DFT results

Compound	Space group	Functional	Remark	Average volume per atom [Å^3/atom]	measured
cubic cobalt metal (Co)	Fm-3m	PET-OMat-S (machine-learned potential)	-	10.9	volume = 11.17 Å³/atom (diffraction)
TiW2	Cmmm	PBE	-	16.1	-
tetragonal CoNiAl2	P4/mmm	MACE-MPA-0 (machine-learned potential)	-	11.8	-
trigonal Cd3Hg3S3TeSe2	P31m	Stillinger-Weber (force field)	-	27.3	-
cubic CrW	Pm-3m	r2SCAN	doubtful	13.5	-
trigonal Ga2AlSbAs2	P3m1	PET-OMAD-S (machine-learned potential)	-	24.7	-
zinc-blende AlP	F-43m	LDA	-	20.2	-
monoclinic Ga4Al2As5N	Pm	PBEsol	-	20.2	-